Calculated properties

r2SCAN run on barite-type potassium tetrafluoroborate (100) surface, 4.3 Å film finished: IP = 9.32 eV
TM run on Hf2ZrNbS8 (space group P3m1), Br_S (site 1 of 8), 1 in 32 (remark: doubtful: it includes the strain energy of another functional's geometry) finished: substitutional energy = 0.26 eV
PBEsol run on Ti4Nb2CN5 (100) surface (space group C2/m), 4.5 Å film finished: surface energy σ = 2.84 J m⁻²
r2SCAN run on chalcopyrite silver aluminum selenide, Pb_Ag, 1 in 10 finished: lattice parameter along the a axis = 6.105 Å, lattice parameter c = 10.79 Å, mean distance between the dopant and its 4 nearest neighbours = 2.956 Å, relative variation of the volume per atom = 2.106 %
HSEsol run on MgNbCo2, (110) surface slab, about 11 Å thick, with In for the outermost Mg finished: theoretical electronic band gap = 0.00 eV
r2SCAN run on Au8Ag3Ga2 (space group Cmmm), neutral Ag-on-Au antisite (9-fold site), 26-atom cell finished: avg. 1NN radial relaxation around the defect (+ outward, − inward) = 0.012 Å, max. displacement of host atoms = 0.067 Å
rev-vdW-DF2 run on ZnSiO3 (space group Ibam), Bi substituting for Si, 1 in 8 (remark: doubtful: it includes the strain energy of another functional's geometry) finished: substitutional energy = 6.99 eV
r2SCAN run on Ca4FePtO8 (space group Cmmm) finished: density of states within about 0.4 eV of the Fermi energy = 0.231 states/eV per atom, degree of spin polarisation around EF = 8.23 %, largest on-site spin moment = 3.313 μB
r²SCAN+SOC run on Sr3In4Ga2 (010) surface (space group C2/m), 4.9 Å film (remark: doubtful: it includes the strain energy of another functional's geometry) finished: surface energy σ = 0.73 J m⁻²
PBEsol run on Cu2Al3 (space group P-3m1) finished: density of states within about 0.4 eV of the Fermi energy = 0.261 states/eV per atom
HSE06 run on dicopper tin trisulfide (010) surface (space group Imm2), 17.1 Å film (remark: doubtful: it includes the strain energy of another functional's geometry) finished: surface energy σ = 0.25 J m⁻²
BEEF-vdW run on ordered In0.5Al0.5Se (space group Cc) finished: theoretical Eg^dir = 1.032 eV
PBEsol run on YIrBi (space group P-62m), (10-10) surface, 6.6 Å film finished: density of states within about 0.2 eV of the Fermi energy = 0.690 states/eV per atom
PBEsol run on Fr4RbBr5 (100) surface (space group Immm), 7.7 Å film finished: theoretical Eg^dir = 3.298 eV
LDA (VWN) run on Lu4PtCd (space group F-43m), Cd_i^×, 24-atom cell finished: total spin magnetic moment of the cell = 0.000 μB, largest on-site spin moment = 0.000 μB
PET-MAD-S 1.6 (machine-learned potential) run on CaSn2S5 (110) surface (space group P-1), 7.7 Å film finished: surface energy σ = 0.25 J m⁻²
HSE06 run on CsAcS2 (space group R3m), (11-20) surface, 4.4 Å film finished: average nearest-neighbor distance ⟨dNN⟩ = 2.933 Å, film thickness (nucleus to nucleus) = 2.835 Å, shortest nearest-neighbor distance = 2.789 Å
MACE-MPA-0 (machine-learned potential) run on SmMoO4 (space group I41/amd) finished: K0 = 112 GPa
rev-vdW-DF2 run on TaNb2WO8 (space group Imm2) finished: theoretical electronic band gap = 0.00 eV
PBEsol run on ordered In0.4Ga0.6P0.8As0.2 (space group Imm2) finished: longitudinal acoustic velocity (polycrystalline average) = 5.234 km/s, polycrystalline transverse sound velocity = 2.957 km/s, θD from elastic constants = 346.1 K
SevenNet-l3i5 (machine-learned potential) run on anti-CdCl2-type Cs2O (space group R-3m) finished: atomic volume = 36.2 Å³ per atom [experimental value: volume 33.10 Å³/atom (diffraction)]
r2SCAN run on Ba3SrAu4Sn4 (space group C2/m) (remark: doubtful: it includes the strain energy of another functional's geometry) finished: formation energy from the elements = -0.76 eV per atom
LDA run on NiAuIn4 (space group P4/mmm), In_Au^×, 24-atom cell, from the pure elements (remark: doubtful: it includes the strain energy of another functional's geometry) finished: formation enthalpy = 0.90 eV
PET-OMAD-S (machine-learned potential) run on Ca2RhAl (space group R3m) finished: formation energy from the elements = -0.46 eV per atom